formula & symmetry & case & method & remark & V/N [Å³ per atom] & experimental value \\
\hline
CTe2 & Pa-3 & - & r2SCAN+rVV10 & - & 35.3 & - \\
CsCl-type FeCo & - & - & EAM (force field) & - & 11.4 & volume 11.66 Å³/atom (diffraction) \\
hexagonal FePdS₂ & P6̄m2 & - & HISS & doubtful & 17.6 & - \\
monoclinic Sc₆SnGeTe₄ & C2/m & - & GGA-PBEsol & - & 23.9 & - \\
tetragonal SrCu₄Sn₂ & I4/mcm & - & PET-MAD-S 1.6 (machine-learned potential) & - & 18.5 & - \\
rhombohedral V₂Mn₃CoSi₂ & R3m & - & HSE & - & 10.8 & - \\
rhombohedral Cd₂Pb₃S₃Se₂ & R3̄m & - & MACE-MPA-0 (machine-learned potential) & - & 25.6 & - \\
rhombohedral MgCd₂ZnTe₄ & R3m & R3m order with 20% unlike pairs & PET-OMat-S (machine-learned potential) & - & 34.2 & - \\
tetragonal Ti₂InGe & P4/mmm & - & GGA-PBEsol & - & 16.8 & - \\
monoclinic FeCoB₂ & P2₁/m & P21/m order with 40% unlike pairs & PET-OMat-S (machine-learned potential) & - & 7.9 & - \\
Ag3NbSe2Te2 & Fmm2 & - & HSE & - & 27.3 & - \\
orthorhombic Zr₂TeSe & Amm2 & - & r²SCAN & - & 22.0 & - \\